crystal & symmetry & case & functional & remark & result & measured \\
\hline
rhombohedral Zr$_3$B$_4$N & R$\bar{3}$m & - & GGA-PBEsol & - & magnetization M 0.00 μB/atom & - \\
monoclinic NbTe$_3$Br & C2/c & - & r²SCAN+rVV10 & - & magnetization M 0.00 μB/atom & - \\
MgGaAlGeAs4 & I-4 & - & r²SCANh & - & calculated minimum direct band gap 1.91 eV; calculated E$_g$ (with SOC) 1.83 eV; crystallographic density D$_x$ 4.35 g/cc; energy relative to competing phases 14 meV atom⁻¹ & - \\
Li5Ag2CuMg4Ge4Te16 & P-4 & - & r²SCAN & - & magnetization M 0.00 μB/atom & - \\
hexagonal Hf$_2$Mo$_3$Si & P6$_3$/mmc & (20$\bar{2}$3) face & r²SCAN & - & γ$_{surf}$ 2.63 J m-2 & - \\
magnesiochromite (magnesium chromite) & - & - & r²SCAN, at 300 K with vibrations & - & vibrationally corrected r²SCAN volume at room temperature 10.43 Å³ per atom & volume = 10.33 Å³/atom (diffraction) \\
Sn23O44 & P2/m & - & G0W0 with the Wannier-Mott model (from r²SCAN) & with the binding by the Wannier-Mott model & lowest direct exciton energy (G0W0+BSE) 3.06 eV & - \\
Na2Sn2S3 & Cm & - & HSE & - & calculated minimum direct band gap 1.97 eV & - \\
trigonal NaPb$_2$ & P$\bar{3}$m1 & - & GGA-PBEsol & - & atomic volume 28.8 Å³ per atom & - \\
TaMoO4 & P2/c & temperature: 300 & r²SCAN+U & - & four-phonon contribution to the total scattering rate of heat-carrying phonons at room temperature (BTE, r2SCAN+U) 3.3 %; phonon mean free path at 50% cumulative lattice thermal conductivity at room temperature (BTE, r2SCAN+U) 93.0 nm & - \\
Pa3Tc2CoSn3 & P-62m & - & r²SCAN & - & formation energy from the elements -0.37 eV per atom & - \\
cubic TiV$_2$W & Fm$\bar{3}$m & - & r²SCAN & - & modulus of rigidity (G) 64 GPa; E-modulus 170 GPa & - \\
monoclinic Li$_3$MgGeP$_3$ & Cc & (20$\bar{1}$) face & r²SCAN & - & γ$_{surf}$ 0.72 J m-2 & - \\
hexagonal RhSn & P6/mmm & (11$\bar{2}$1) face & r²SCAN & - & γ$_{surf}$ 1.41 J m-2 & - \\
monoclinic Ca$_5$CuO$_6$ & C2/m & - & r²SCAN+U & - & crystallographic density D$_x$ 3.81 g/cc; energy relative to competing phases 79 meV atom⁻¹ & - \\
tetragonal Ti$_2$MoCu & P4/mmm & (102) face & r²SCAN & - & electron work function 4.26 eV & - \\
monoclinic Dy$_6$ZnTiO$_{12}$ & Cm & - & r²SCAN & - & formation energy from the elements -3.60 eV per atom & - \\
triclinic HgBe$_5$I$_{12}$ & P1 & - & DD-RSH-CAM with spin-orbit coupling & - & calculated band gap E$_g$ 4.33 eV & - \\
trigonal Ag$_2$AuSn$_5$P$_6$ & P$\bar{3}$m1 & - & r²SCAN & - & crystallographic density D$_x$ 6.48 g/cc; energy relative to competing phases 130 meV atom⁻¹; cohesive energy E$_c$ 3.22 eV per atom; DOS(E$_F$) 0.23 per eV per atom & - \\
trigonal TlNbO$_2$F$_2$ & P31m & - & r²SCAN+rVV10 & - & maximum acousto-optic figure of merit M$_2$ for longitudinal waves 82.13 10⁻¹⁵ s³/kg; maximum n⁷p²/(ρv) for Brillouin scattering 715.1 10⁻⁹ m² s/kg; mean refractive index change per unit pressure 23.17 10⁻³ per GPa; maximum stress-optic constant C 22 per TPa & - \\
tetragonal NdNiSb$_2$ & P4/nmm & (101) face, spin-unpolarized & r²SCAN & - & γ$_{surf}$ 0.80 J m-2 & - \\
Zn2In3GaO8 & R-3m & - & HSE & - & atomic volume 12.1 Å³ per atom & - \\
rhombohedral CaAl$_2$TiN$_4$ & R$\bar{3}$m & - & HSE & - & calculated minimum direct band gap 2.67 eV; crystallographic density D$_x$ 3.71 g/cc; energy relative to competing phases 191 meV atom⁻¹ & - \\
TiW2O8 & Cm & - & r²SCAN+U & - & calculated minimum direct band gap 2.22 eV & - \\